Calculated properties

Compound & Symmetry & Functional & Result & measured \\
\hline
OsTl2Br2Cl4 & C2/m, No. 12 & r2SCAN+rVV10 shifted to the HSE06 gap & refractive index at 589 nm for light polarized at 19° to a 2.29; refractive index (589 nm, 29° from c) 2.41; n (E ∥ b, λ = 589 nm) 2.44 & - \\
AgBaP3O9 & P2_12_12_1, No. 19 & r2SCAN shifted to the HSE06 gap & n (E ∥ a, λ = 589 nm) 1.65; n (E ∥ b, λ = 589 nm) 1.63; refractive index at 589 nm for light polarized along c 1.64 & - \\
strontium titanium fluoride (SrTiF5) & C2/c, No. 15 & r2SCAN+U shifted to the HSE06 gap & refractive index at 589 nm for light polarized at 40° to a 1.53; n (E ∥ b, λ = 589 nm) 1.55; refractive index (589 nm, 47° from c) 1.56 & - \\
Cs3SrSn2Cl9 & P-3m1 & r2SCAN+rVV10 shifted to the HSE06 gap & RI at 589 nm (polarization ⊥ c) 1.96; refractive index at 589 nm for light polarized along c 1.95 & - \\
C12H12N2O2S & P-1 & r2SCAN+rVV10 shifted to the HSE06 gap & refractive index at 589 nm for light polarized at 22° to a 1.58; refractive index n for 589 nm light polarised nearly perpendicular to (010) 2.10; refractive index (589 nm, 22° from c) 2.31 & - \\
Na3O3N & I4cm, No. 108 & r2SCAN shifted to the HSE06 gap & RI at 589 nm (polarization ⊥ c) 2.27; refractive index at 589 nm for light polarized along c 2.15 & - \\
C30H24N6 & P-1, No. 2 & r2SCAN+rVV10 shifted to the HSE06 gap & principal refractive index at 589 nm (41° from b) 1.71; refractive index (589 nm, 16° from c) 1.91; refractive index at 589 nm for light polarized at 40° to a 3.07 & - \\
monoclinic lanthanum monosilicate & - & r2SCAN shifted to the HSE06 gap & refractive index at 589 nm for light polarized at 25° to a 1.87; refractive index (589 nm, 26° from c) 1.88; n (E ∥ b, λ = 589 nm) 1.91 & refractive index = 1.855 (at 589 nm, middle principal value) \\
sodium manganese scandium sulfide (Na2MnSc2S6) & C2/m, No. 12 & r2SCAN shifted to the HSE06 gap & refractive index at 589 nm approximately along c* 2.65; refractive index at 589 nm for light polarized at 7° to a 3.24; n (E ∥ b, λ = 589 nm) 3.37 & - \\
thallium molybdenum oxide (Tl4Mo5O17) & P-1, No. 2 & r2SCAN shifted to the HSE06 gap & principal refractive index at 589 nm (35° from b) 2.25; refractive index at 589 nm for light polarized at 56° to a 2.29; refractive index (589 nm, 37° from c) 2.34 & - \\
FeCrO4F & C2/c & r2SCAN+U shifted to the HSE06 gap & refractive index at 589 nm for light polarized along c 2.23; n (E ∥ b, λ = 589 nm) 2.33; refractive index n at 589 nm for polarisation normal to (100) 2.44 & - \\
cerium magnesium indium chloride (CeMgInCl6) & P-31c, No. 163 & r2SCAN+U shifted to the HSE06 gap & RI at 589 nm (polarization ⊥ c) 1.71; refractive index at 589 nm for light polarized along c 1.70 & - \\
bismuth cobalt iron oxide (Bi5CoFe4O15) & P1, No. 1 & r2SCAN+U shifted to the HSE06 gap & refractive index (589 nm, 31° from c) 2.37; refractive index at 589 nm for light polarized at 45° to a 2.44; principal refractive index at 589 nm (33° from b) 2.50 & - \\
cesium potassium lead fluoride (Cs2KPbF8) & P2/m, No. 10 & r2SCAN shifted to the HSE06 gap & n (E ∥ a, λ = 589 nm) 1.45; n (E ∥ b, λ = 589 nm) 1.47; index of refraction at 589 nm for light polarized perpendicular to the ab-plane 1.58 & - \\
magnesium phosphide (MgP2) & P2_1/c, No. 14 & r2SCAN shifted to the HSE06 gap & refractive index (589 nm, 5° from c) 2.67; n (E ∥ b, λ = 589 nm) 2.77; refractive index at 589 nm for light polarized almost perpendicular to the bc plane 2.78 & - \\
Rh2Li2GeO6 & C2/m, No. 12 & r2SCAN shifted to the HSE06 gap & index of refraction at 589 nm for light polarized perpendicular to the ab-plane 2.02; n (E ∥ b, λ = 589 nm) 2.31; n (E ∥ a, λ = 589 nm) 2.36 & - \\
KCdAs & P4/nmm & r2SCAN+rVV10 shifted to the HSE06 gap & RI at 589 nm (polarization ⊥ c) 3.44; refractive index at 589 nm for light polarized along c 3.33 & - \\
magnesium tin silicide (Mg6Sn2Si) & Immm, No. 71 & r2SCAN shifted to the HSE06 gap & n (E ∥ a, λ = 589 nm) 5.48; n (E ∥ b, λ = 589 nm) 5.52; refractive index at 589 nm for light polarized along c 5.55 & - \\
sodium magnesium osmium oxide (Na3Mg2OsO6) & C2/m, No. 12 & r2SCAN shifted to the HSE06 gap & index of refraction at 589 nm for light polarized perpendicular to the ab-plane 1.92; n (E ∥ a, λ = 589 nm) 2.04; n (E ∥ b, λ = 589 nm) 2.08 & - \\
bismuth zirconium oxide (BiZrO4) & P-1, No. 2 & r2SCAN shifted to the HSE06 gap & refractive index (589 nm, 21° from c) 2.37; principal refractive index at 589 nm (37° from b) 2.44; refractive index at 589 nm for light polarized at 35° to a 2.49 & - \\
TeO2 (tellurium(IV) oxide) & P-1, No. 2 & r2SCAN+rVV10 shifted to the HSE06 gap & refractive index at 589 nm for light polarized at 24° to a 2.11; principal refractive index at 589 nm (27° from b) 2.36; refractive index (589 nm, 56° from c) 2.40 & - \\
rubidium thallium indium oxide (Rb3TlIn2O6) & C2/m, No. 12 & r2SCAN shifted to the HSE06 gap & index of refraction at 589 nm for light polarized perpendicular to the ab-plane 1.97; n (E ∥ b, λ = 589 nm) 2.08; n (E ∥ a, λ = 589 nm) 2.08 & - \\
potassium europium tantalum phosphide (K5EuTaP4) & Cc, No. 9 & r2SCAN+rVV10 shifted to the HSE06 gap & n (E ∥ b, λ = 589 nm) 2.31; refractive index at 589 nm for light polarized at 37° to a 2.39; refractive index (589 nm, 33° from c) 2.51 & - \\
BaSeO3 & R3c & r2SCAN shifted to the HSE06 gap & RI at 589 nm (polarization ⊥ c) 2.00; refractive index at 589 nm for light polarized along c 1.85 & - \\
C10H8ClN3O2Zn & P-1, No. 2 & r2SCAN+rVV10 shifted to the HSE06 gap & refractive index at 589 nm for light polarized at 29° to a 1.59; refractive index (589 nm, 39° from c) 1.88; principal refractive index at 589 nm (42° from b) 2.08 & - \\
SnCd2SiAs4 & I-4, No. 82 & r2SCAN+rVV10 shifted to the HSE06 gap & RI at 589 nm (polarization ⊥ c) 4.32; refractive index at 589 nm for light polarized along c 4.42 & - \\
ErCuS2 & Pnma & r2SCAN shifted to the HSE06 gap & n (E ∥ a, λ = 589 nm) 2.66; n (E ∥ b, λ = 589 nm) 2.83; refractive index at 589 nm for light polarized along c 2.84 & - \\
magnesium mercury cadmium telluride (MgHg2CdTe4) & I-42m, No. 121 & r2SCAN+rVV10 shifted to the HSE06 gap & RI at 589 nm (polarization ⊥ c) 3.33; refractive index at 589 nm for light polarized along c 3.30 & - \\
PbClF (lead chloride fluoride) & Pnma, No. 62 & r2SCAN shifted to the HSE06 gap with spin–orbit coupling & n (E ∥ a, λ = 589 nm) 2.16; n (E ∥ b, λ = 589 nm) 2.17; refractive index at 589 nm for light polarized along c 2.13 & PbClF (P4/nmm): refractive index = 2.145 (at 589 nm, in the basal plane); PbClF (matlockite, P4/nmm): refractive index = 2.006 (single crystal, at 589.3 nm, along c, prism method) \\
body-centered tetragonal lithium boronitride & - & r2SCAN shifted to the HSE06 gap & RI at 589 nm (polarization ⊥ c) 2.00; refractive index at 589 nm for light polarized along c 1.88 & - \\
strontium beryllium zirconium nitride (SrBeZr2N4) & Cmcm, No. 63 & r2SCAN shifted to the HSE06 gap & n (E ∥ a, λ = 589 nm) 3.22; n (E ∥ b, λ = 589 nm) 2.91; refractive index at 589 nm for light polarized along c 2.89 & - \\
barium cadmium neptunium oxide (Ba2CdNpO6) & P2_1/c, No. 14 & r2SCAN shifted to the HSE06 gap & n (E ∥ b, λ = 589 nm) 2.12; refractive index at 589 nm approximately along c* 2.13; refractive index at 589 nm for light polarized at 9° to a 2.14 & - \\